First-principles data

PBEsol run on orthorhombic InAlPAs (Pmm2) finished: lattice constant a = 4.078 Å, lattice constant b = 4.086 Å, lattice constant c = 17.32 Å, density = 4.275 g/cm³, mean distance to the nearest neighbour = 2.486 Å
optB88-vdW run on monoclinic Pt2SSe3 (C2/m) (remark: doubtful: it relaxed to a cell whose proportions differ from the given one's by over 8%) finished: energy of formation = -0.40 eV per atom
PBE run on rhombohedral HfZr2CrF12 (R-3m) finished: density of states within about 0.4 eV of the Fermi level = 0.565 states/eV per atom, spin polarisation near the Fermi level = 29.24 %, largest spin moment on one atom = 4.012 μB
rev-vdW-DF2 run on tetragonal ferrous selenide (P4/nmm) (remark: doubtful) finished: lattice constant a = 3.643 Å, lattice constant c = 5.472 Å, density = 6.166 g/cm³, mean distance to the nearest neighbour = 2.300 Å, shortest distance from Fe to another atom = 2.300 Å [experiment: a = 3.773, c = 5.529 Å (PbO type (B10), low-temperature form), density = 6.7 g/cm³ (300 K)]
Tersoff (force field) run on trigonal SiGe (P3m1), +1% strain applied along the [0001] axis finished: volume = 21.4 Å³ per atom
PBEsol run on tetragonal yttrium orthotantalate (P-4m2) finished: energy of formation = -3.14 eV per atom [experiment: YTaO4 (M' monoclinic, P2/c): formation enthalpy = -2067 kJ/mol (powder, 298 K, oxide melt solution calorimetry with literature oxide enthalpies)]
PET-MAD-S 1.6 (machine-learned potential) run on trigonal Ga2AlP3 (P3m1) finished: volume = 20.4 Å³ per atom
PET-OMat-S+D3(BJ) (machine-learned potential) run on monoclinic Sn3SiO8 (C2/m) finished: volume = 11.1 Å³ per atom
PBE0 run on rhombohedral ScGaN2 (R-3m), using the ScInN2 cell parameters finished: computed band gap = 2.47 eV
LDA run on BaCaF4 (P4/mmm), +2% biaxial strain in the (001) plane finished: volume = 15.7 Å³ per atom
PBE run on rhombohedral WSSe (R3m) (remark: doubtful: it includes the strain energy of another functional's geometry) finished: energy of formation = -0.67 eV per atom
SevenNet-l3i5 (machine-learned potential) run on orthorhombic ScCuOTe (Pmm2) finished: energy of formation = -1.30 eV per atom
PET-OMAD-S+D3(BJ) (machine-learned potential) run on O1-nickel(IV) oxide, biaxially strained by +1.5% in the (0001) plane finished: energy relative to the unstrained cell = 5.118 meV/atom, mean in-plane stress, positive in tension = 5.759 GPa
PBE run on tetragonal GeSi5N8 (I-4), biaxially strained by +1.5% in the (001) plane finished: strain normal to the (001) plane = -1.554 %
SCAN run on SnGeSe4, sheet finished: ionization potential = 5.99 eV
PBEsol run on tetragonal HgZnSiSe2S2 (P-4), biaxially strained by +1.5% in the (110) plane finished: volume = 23.3 Å³ per atom
LDA run on trigonal Hg2Zn4Se5Te (P3m1) (remark: doubtful: it includes the strain energy of another functional's geometry) finished: energy of formation = -0.35 eV per atom
PBE run on orthorhombic IrAuRuAl (Pmmm), 9 GPa finished: density of states within about 0.2 eV of the Fermi level = 0.758 states/eV per atom, mean Fermi velocity = 4.165 10⁵ m/s
GW (G0W0@PBE) run on monoclinic Ge3Si (C2/m) finished: computed band gap = 0.81 eV
r2SCAN run on cubic Sr2WMoO6 (Fm-3m) finished: density = 7.133 g/cm³, mean distance to the nearest neighbour = 2.134 Å, lattice constant a = 8.006 Å, mean distance from the W site to its 6 nearest neighbours = 1.946 Å
PET-OMat-S (machine-learned potential) run on tetragonal PbGeSi14 (P-4m2) finished: elastic constant C44 = 63.25 GPa, Poisson's ratio (Hill average) = 0.228, longitudinal speed of sound in a polycrystal = 6.732 km/s, transverse speed of sound in a polycrystal = 3.996 km/s, elastic Debye temperature = 473.1 K
PBE+SOC run on diamond-cubic germanium (Fd-3m) (remark: doubtful) finished: density of states within about 0.2 eV of the Fermi level = 0.015 states/eV per atom
PET-OMat-S (machine-learned potential) run on rhombohedral CuAuZn2Ge2 (R3m), -2% strain applied along the [0001] axis finished: volume = 17.8 Å³ per atom
PET-MAD-S 1.6 (machine-learned potential) run on Cd5STe4 (R3m) finished: energy of formation = -0.60 eV per atom
GFN1-xTB (tight binding) run on monoclinic W2Mo2S7Se (Cm) (remark: doubtful) finished: mean electron mass = 1.00 electron masses
PBE run on ilmenite-type zinc tin trioxide finished: density = 6.467 g/cm³, mean distance to the nearest neighbour = 2.055 Å, lattice constant a = 5.375 Å, lattice constant c = 14.29 Å, mean distance from the Sn site to its 6 nearest neighbours = 2.107 Å [experiment: a = 5.284, c = 14.091 Å (powder, X-ray diffraction)]
PBEsol run on NaCl-type scandium monosulphide, biaxially strained by +1.5% in the (110) plane finished: lowest optical phonon at the zone centre (negative if imaginary) = 294.1 cm⁻¹
PBEsol run on SiO2 (C2), +3.6% shear strain between [100] and [010] finished: computed smallest direct gap = 5.726 eV [experiment: unstrained SiO2 (P42/mnm): optical gap = 8.75 eV (single crystal, 290 K, optical absorption threshold)]
GW (G0W0@PBE) run on cubic scandium trifluoride finished: computed smallest direct gap = 11.29 eV
non-SCC DFTB (tight binding) run on 4H-carborundum (P63mc), biaxially strained by -1.2% in the (0001) plane (remark: without LO-TO splitting) finished: top optical phonon = 853 cm⁻¹ [experiment: unstrained SiC (3C (zinc blende), F-43m): highest zone-centre phonon = 797.5 cm⁻¹ (292 K, FTIR reflectance)]
r2SCAN+rVV10 run on orthorhombic Mo2Se3Te (Imm2), ε_biax = +3% in the (010) plane, all other strains zero finished: mean electron mass = 0.62 electron masses
PBE run on monoclinic Pb2TeO5 (C2/m) finished: mean electron mass = 0.58 electron masses